DFT results

trigonal NbWMo2Se8 [P3m1], -1% biaxial strain in the (0001) plane by GFN1-xTB (tight binding) → volume 18.7 Å³/atom
Sr2TiSnO6 [I4/m], -4.5% biaxial strain in the (100) plane by rigid-ion Morse (force field) → volume 12.0 Å³/atom
rock-salt SnTe [Fm-3m], +2.25% biaxial strain in the (0001) plane by r²SCAN → volume 33.0 Å³/atom; vs experimental value: unstrained SnTe (Fm-3m): volume 31.45 Å³/atom (diffraction)
alpha-cristobalite-like CO2 [P41212], +1% uniaxial strain along [001] by PET-OMAD-S+D3(BJ) (machine-learned potential) → volume 7.5 Å³/atom; vs experimental value: unstrained CO2 (Pa-3): volume 14.82 Å³/atom (150 K, diffraction)
orthorhombic BaSrTi2O6 [Pmm2], -0.5% biaxial strain in the (100) plane by rigid-ion Morse (force field) (remark: doubtful) → volume 12.4 Å³/atom
TiTa2W2Cr [C2/m], +1.2% uniaxial strain along [100] by GGA-PBEsol → volume 16.0 Å³/atom
tetragonal Co2Fe [I4/mmm] by GGA-PBE → volume 11.2 Å³/atom
trigonal ordered TaS0.25Se1.75 [P3m1] by PBE+D3(BJ) → volume 20.8 Å³/atom
InGa4AlP6 [P3m1] by PET-MAD-S 1.6 (machine-learned potential) → volume 21.2 Å³/atom
orthorhombic Pb2Zr2SSe5 [Amm2] by SevenNet-l3i5 (machine-learned potential) → volume 30.5 Å³/atom
CdO [Fm-3m] by PBE+D3(BJ) → volume 13.3 Å³/atom; vs experimental value: volume 12.94 Å³/atom (diffraction)
cubic BaTaO3 [Pm-3m] by revPBE → volume 14.2 Å³/atom